Crystal	Symmetry	System	Functional	Remark	Result	experiment
Pb2TiHfO6	Pmm2	-1% biaxial strain in the (001) plane	DFT (PBE)	doubtful	directionally averaged hole effective mass (harmonic mean) 0.476 m₀	-
Pt2Mo-type VNi2	Immm	-	DFT (PBE)	-	formation energy -0.24 eV/atom	-
HfPtS4	P2/m	-	PET-MAD-S 1.6+D3(BJ) (machine-learned potential)	-	lowest zone-center optical phonon frequency (negative if imaginary) -27.59 1/cm	-
Ba2O6TiZr	P4/mmm	biaxially strained by -1% in the (100) plane	PET-OMat-S+D3(BJ) (machine-learned potential)	-	cell volume per atom 13.7 Å³ per atom	-
Hf4S7Se	P3m1	-	SevenNet-l3i5+D3(BJ) (machine-learned potential)	-	compression modulus 42 GPa	-
CMn3Sn	Pm-3m	-	DFT (PBEsol)	-	calculated band gap Eg 0.00 eV	band gap = 0 eV (a metal, no gap)
KMnH3	Pm-3m	no spin	DFT (r2SCAN)	doubtful	DOS near EF (about ±0.4 eV) 0.900 states/eV per atom	-
O6PbRuSr2	I4/m	-	MACE-MPA-0 (machine-learned potential)	-	cell volume per atom 14.5 Å³ per atom	-
Mo2S3Se	P3m1	under uniaxial strain of +3% in the [1-100] direction	rSCAN	doubtful: it includes the strain energy of another functional's geometry	ΔE vs. the undeformed cell 2.553 meV atom⁻¹	-
LuGaSn	Imma	-	r2SCAN+rVV10	doubtful: it includes the strain energy of another functional's geometry	formation energy -0.36 eV/atom	-
Zr2N	P42/mnm	-	SCAN	-	DOS near EF (about ±0.2 eV) 0.459 states/eV per atom	-
MnSe4Y2	Fd-3m	-	MACE-MPA-0 (machine-learned potential)	-	lowest zone-center optical phonon frequency (negative if imaginary) 45.21 1/cm	-
CeZrNi4	F-43m	-2% biaxial strain in the (001) plane	DFT (PBEsol)	-	DOS near EF (about ±0.2 eV) 1.460 states/eV per atom; ΔE vs. the undeformed cell 7.814 meV atom⁻¹; average in-plane stress (tensile positive) -4.538 GPa	-
LiRuIn2	Fm-3m	+4.5% biaxial strain in the (110) plane	WC	-	DOS near EF (about ±0.2 eV) 0.523 states/eV per atom; avg. Fermi velocity vF 6.084 10⁵ m/s	-
CoNiSi4	P4/mmm	biaxially strained by +2% in the (001) plane	PET-MAD-S 1.6 (machine-learned potential)	-	ΔE vs. the undeformed cell 7.258 meV atom⁻¹; average in-plane stress (tensile positive) 4.576 GPa	-
monoclinic Ga2O3	-	[010] axis strained by +3%, remaining dimensions unchanged	HSE06@PBE	-	calculated band gap Eg 3.36 eV	unstrained Ga2O3 (β, C2/m): band gap = 4.7 eV